formula  symmetry  system  method  remark  result  expt.
TaKOCl4  C2  -  r2SCAN meta-GGA  -  rigidity modulus 11 GPa; Young's modulus E 26 GPa  -
Nb4BaO6  P4/mmm  -  PBEsol+DMFT at 600 K, paramagnetic  -  m*/m_band (DMFT) 1.15; γ per formula unit (DMFT) 8.4 mJ/(mol K²); DMFT instantaneous local magnetic moment 1.545 Bohr magnetons; DMFT persistent local moment 0.14 Bohr magnetons; charge gap of the paramagnetic DMFT solution 0.0 eV  -
Bi3Te4  R-3m  -  derived from the RPA on formation and cohesion (on r2SCAN's orbitals)  -  RPA formation energy of the compound per Bi atom -0.35 eV  -
BaFe2Se4O12  P2/c  -  HSE06 hybrid DFT  -  average volume per atom 15.0 Å³ per atom  volume = 14.66 Å³/atom (diffraction)
YAgTe2  P-421m  -  G0W0 with the Wannier-Mott model (from r2SCAN)  with the binding by the Wannier-Mott model  calculated optical band gap (G0W0-BSE) 1.67 eV; G0W0-BSE energy of the first direct exciton 1.70 eV  -
BiSb3Se6  Pmc21  -  r2SCAN+rVV10  -  volumetric mass density 6.20 g/cm3; ΔE vs. competing phases 6 meV per atom; cohesive energy (E_coh) 3.03 eV atom⁻¹  -
BiInO2  P63/mmc  (10-10) surface  r2SCAN+rVV10  -  E_surf 0.90 J/m²  -
GaPt2LaSi (211) surface  P4/nmm  -  r2SCAN meta-GGA  -  E_surf 1.34 J/m²  -
SrSeO3 (11-2) surface  P2_1/m  -  r2SCAN meta-GGA  -  E_surf 0.42 J/m²  -
InAuTi6  Pm-3  -  r2SCAN meta-GGA  -  site magnetic moment (max.) 0.46 Bohr magnetons; Js 0.00 T; magnitude of the spin polarisation of the Fermi-level density of states 0.00 %; energy of the lowest non-ferromagnetic order relative to the ferromagnetic state -10 meV per magnetic atom  -
TiCrAgS4  I2_12_12_1  -  r2SCAN meta-GGA  -  calculated band-gap energy 0.19 eV  -
Ca3C3Br2  Cmcm  -  r2SCAN meta-GGA  -  average volume per atom 19.9 Å³ per atom  -
CsSbO2  C2/c  -  G0W0@r2SCAN (with r2SCAN's spin-orbit coupling added)  -  calculated Eg^dir (G0W0+SOC) 4.41 eV; calculated G₀W₀+SOC gap difference Eg(direct) − Eg(fundamental) 0.00 eV  -
BiCuSr  P6_3/mmc  -  r2SCAN meta-GGA  -  volumetric mass density 7.20 g/cm3; cohesive energy (E_coh) 3.30 eV atom⁻¹; total density of states (TDOS) at EF 0.01 per eV per atom  -
LiSiB  F-43m  -  r2SCAN meta-GGA  -  net magnetic moment μ 0.00 μB per atom  -
ZnMg4O5  I4/m  -  HSE06 hybrid DFT  -  average volume per atom 9.4 Å³ per atom  -
IrO2 (210) surface  P4_2/mnm  -  r2SCAN meta-GGA  -  E_surf 2.12 J/m²  -
Mn4YB4  P2/c  -  r2SCAN meta-GGA  -  shear strain at maximum shear stress 20 %; theoretical shear strength of the (001) planes in the a direction 12.3 GPa  -
Ru2Ba2O7  Ima2  -  r2SCAN meta-GGA  -  volumetric mass density 6.31 g/cm3; ΔE vs. competing phases 91 meV per atom; cohesive energy (E_coh) 5.18 eV atom⁻¹  -
Fe3Al  Fm-3m  -  PBEsol+DMFT at 600 K with a fixed double counting  -  magnetic-ion PDOS normalized to the total DOS at the poorer DMFT gap edge (0 when the gap is absent or determined by a wide band) 0.00 %; DMFT average long-lived local moment per Fe atom 1.41 Bohr magnetons  -
Fe6GeB2  Immm  -  r2SCAN meta-GGA  -  average volume per atom 10.4 Å³ per atom  -
MgO  Fm-3m  -  diffusion Monte Carlo on cohesion (with LDA's fixed nodes, against r2SCAN)  -  cohesive energy correction ΔE_coh from diffusion quantum Monte Carlo -0.10 eV atom⁻¹  -
RuCa3LiO6  R-3c  -  r2SCAN meta-GGA  -  average volume per atom 11.9 Å³ per atom  -
MAB phase Mn2AlB2  Cmmm  transition: Néel  r2SCAN disordered spins  -  T_N^MFA (disordered-spin method) 1088 K  -